formula & symmetry & theory & remark & formation energy [eV/atom] & lab value \\
\hline
Al$_{8}$C$_{2}$S$_{7}$O & Cm & MACE-MPA-0+D3(BJ) (machine-learned potential) & - & -0.94 & - \\
SnGe3Si8 & P3m1 & r2SCAN meta-GGA & - & 0.06 & - \\
C40 TaGe$_{2}$ & - & r2SCAN meta-GGA & - & -0.19 & - \\
Ba6PtAg & Amm2 & AM05 & doubtful: it includes the strain energy of another functional's geometry & -0.24 & - \\
Cs2La2SSe3 & P3m1 & SevenNet-0+D3(BJ) (machine-learned potential) & - & -1.89 & - \\
CsRbK$_{2}$Se$_{2}$ & P4mm & OFR2 & - & -1.15 & - \\
Ba$_{2}$Nb$_{2}$Se$_{2}$OF$_{2}$ & I4/mmm & GAM & - & -1.87 & - \\
pyrargyrite (Ag$_{3}$SbS$_{3}$) & R3c & r2SCAN meta-GGA & - & -0.23 & formation enthalpy -0.2088 eV/atom (powder, 298 K, EMF with solid electrolyte) \\